Computed values

| Crystal | Symmetry | System | Functional | Remark | Result | experiment |
|---|---|---|---|---|---|---|
| palmierite-type Ba3Nb2O8 | R-3m | -2% biaxial strain in the (10-10) plane | PBEsol | - | energy relative to the unstrained cell 6.411 meV/atom; mean in-plane stress, positive in tension -3.085 GPa | - |
| Hf3Bi | Pm-3n | - | HSE06 | - | calculated band gap 0.0 eV | - |
| VAu2 | Cmcm | - | WC | - | net magnetic moment 0.0 μB per atom | - |
| Cu3Au-type SnNi3 | - | - | SOGGA | - | formation energy -0.3 eV per atom | SnNi3 (LT, P63/mmc): formation enthalpy = -0.258 eV/atom (298 K, nominal composition Ni0.74Sn0.26, tin solution calorimetry) |
| Ga2AlP2Bi | No. 119 | at the lattice parameters of Ga2AlP2Sb | GW (G0W0 from r2SCAN) | - | calculated band gap 0.8 eV | - |
| L12 Pd3V | - | uniaxial [111] strain of +2.25% | PBEsol | not the ground state; without LO-TO splitting | highest zone-center phonon frequency 230 cm⁻¹ | - |
| LaBa2AsO6 | No. 12 | - | PBEsol | - | mean electron effective mass 0.55 electron masses | - |
| Ag3Tl2BiO6 | C2/m | +1.6% biaxial strain in the (100) plane | PBEsol | - | volume 17 Å³ per atom | - |
| AlWTi2 | No. 123 | - | PET-OMat-S (machine-learned potential) | without LO-TO splitting | highest zone-center phonon frequency 300 cm⁻¹ | - |
| Zr2TiCu | P42/mmc | - | PET-MAD-S 1.6 (machine-learned potential) | - | lowest optical phonon at the zone centre (negative if imaginary) 91.96 cm⁻¹ | - |
| Cd2Na2RbCsO4 | No. 8 | - | AM05 | - | hole mass (harmonic mean over directions) 2.722 m_e; energy of mixing from CsNaCdO2 and RbNaCdO2 in the C2/m structure 0.710 meV/atom | - |
| Al4NbZr | No. 216 | - | PET-MAD-S 1.6 (machine-learned potential) | - | bulk modulus 126 GPa | - |
| Sn2AgPd2 | No. 164 | - | PBEsol | - | lowest optical phonon at the zone centre (negative if imaginary) 82.12 cm⁻¹; resistivity from phonons at 300 K (in the basal plane) 10.85 μΩ cm; resistivity from phonons at 300 K (along c) 11.88 μΩ cm; electron-phonon coupling constant λ 0.283; electrons' mean free path at 300 K 14.42 nm | - |
| Al4NAs3 | No. 38 | (001) in-plane biaxial strain of +1.5% | HSE06 | doubtful | calculated band gap 0.2 eV | - |
| SnBiTe3 | R-3 | - | rVV10 | - | shear modulus (Hill average) 12.75 GPa; Young's modulus (Hill average) 32.96 GPa; elastic constant C11 53.29 GPa; elastic constant C12 17.37 GPa; elastic constant C13 17.61 GPa; elastic constant C33 32.87 GPa | - |
| AgNa2AsO4 | No. 82 | - | MACE-MPA-0 (machine-learned potential) | - | formation energy -1.4 eV per atom | - |
| PtPb4S4Se | No. 166 | - | BLYP+SOC | doubtful: it includes the strain energy of another functional's geometry | formation energy -0.3 eV per atom | - |
| Sr3CaBr8 | I4/mmm | -1.5% uniaxial strain along [001] | r²SCAN | without LO-TO splitting | highest zone-center phonon frequency 154 cm⁻¹ | - |
| Au2SrBa4S7O | No. 8 | - | r²SCAN | - | volume 27 Å³ per atom | - |
| InV3O6 | No. 146 | - | r²SCAN | - | volume 11 Å³ per atom | - |
| Ba2LaRuO6 | R-3 | -0.75% biaxial strain in the (0001) plane | r²SCAN | not the ground state | largest spin moment on one atom 1.816 μB; energy relative to the unstrained cell 1.008 meV/atom; mean in-plane stress, positive in tension -1.366 GPa | unstrained Ba2LaRuO6 (P-1): ordered moment = 1.96 μB (powder, for Ru, neutron diffraction) |
| TiZrHf2Se8 | No. 12 | - | rVV10 | - | lowest optical phonon at the zone centre (negative if imaginary) -33.23 cm⁻¹ | - |
| Au6TeO6 | No. 148 | - | PBEsol | without LO-TO splitting | highest zone-center phonon frequency 532 cm⁻¹ | - |
| Ca2Ta2O7 | C2/m | - | PBEsol | without LO-TO splitting | highest zone-center phonon frequency 892 cm⁻¹ | - |
| Y2H2Te3Se | Pm | - | rVV10 | - | bulk modulus 23 GPa | - |
| HgCdSeS | No. 9 | - | r²SCAN | - | volume 27 Å³ per atom | - |
| α-CdP2 | - | uniaxial [010] strain of -1.5% | r2SCAN+D3(BJ) | without LO-TO splitting | highest zone-center phonon frequency 472 cm⁻¹ | unstrained CdP2 (P43212): highest zone-centre phonon = 465.7 cm⁻¹ (single crystal, infrared reflectance) |
| OsMn2Si | No. 47 | (100) in-plane biaxial strain of -1.2% | MACE-MPA-0 (machine-learned potential) | - | lowest optical phonon at the zone centre (negative if imaginary) 50.70 cm⁻¹ | - |
| Cs2SeCl4Br2 | No. 139 | (001) in-plane biaxial strain of +1.5% | TASK | - | calculated smallest direct gap 3.081 eV | - |
| InRhSc4 | No. 123 | - | PBEsol | - | bulk modulus 75 GPa | - |
| KLaTl2I6 | R3 | - | PBEsol | - | calculated smallest direct gap 2.736 eV | - |
| KSiH3 | No. 11 | - | LDA | - | lowest optical phonon at the zone centre (negative if imaginary) 76.90 cm⁻¹ | - |